According to r2SCAN+D3(BJ), C8H6O2 (P21/c) has a volume of 9.9 Å³/atom.
According to PET-OMat-S (machine-learned potential), TiVWCo9 (R3m) (-3.6% biaxial strain in the (11-20) plane) has a volume of 10.8 Å³/atom.
According to PET-MAD-S 1.6 (machine-learned potential), HgMgSr$_2$As$_4$ (I$\bar{4}$m2) has a volume of 24.7 Å³/atom.
At the DFT (LDA) level, Bi$_2$Ti$_3$ZrP$_2$ (P3m1) shows a volume of 18.5 Å³/atom.
At the DFT-r2SCAN level, Ni$_4$Co$_3$Hf$_2$ (C2/m) shows a volume of 12.5 Å³/atom.
According to DFT-r2SCAN, Al$_2$Ga$_4$As$_3$Sb$_3$ (P3m1) (-3% biaxial strain in the (0001) plane) has a volume of 24.7 Å³/atom.
At the DFT-PBEsol level, Zr2AuGa3 (R-3m) shows a volume of 17.1 Å³/atom.
According to DFT-r2SCAN, ZnPtAg3 (Cm) has a volume of 16.2 Å³/atom.
At the EAM (force field) level, Co$_8$Ta (I4/mmm) shows a volume of 11.8 Å³/atom.
At the DFT-PBEsol level, ZnAg$_2$GeSe$_4$ (Pmn2$_1$) shows a volume of 24.2 Å³/atom.
According to DFT-PBEsol, CsKTeSe (P3m1) has a volume of 41.7 Å³/atom.
At the SCAN level, Ruddlesden-Popper barium orthostannate (I4/mmm) shows a volume of 16.4 Å³/atom. Experiment gives Ba2SnO4 (I4/mmm) a volume of 16.17 Å³/atom (diffraction).
According to r2SCAN+rVV10, SnNiCo (P$\bar{6}$2m) has a volume of 13.6 Å³/atom. Experiment gives SnNiCo (P63/mmc) a volume of 12.76 Å³/atom (diffraction).
According to r2SCAN+rVV10, C$_4$H$_5$BrN$_2$O (P$\bar{1}$) (at 3 GPa) has a volume of 9.2 Å³/atom. Experiment gives C4H5BrN2O (P-1) at ambient pressure a volume of 11.53 Å³/atom (293 K, diffraction).
At the DFT-r2SCAN level, NiCu$_3$V$_{12}$ (I4/mmm) shows a volume of 12.7 Å³/atom.
According to MS0, ZnY2GeN4 (I-42m) has a volume of 14.7 Å³/atom.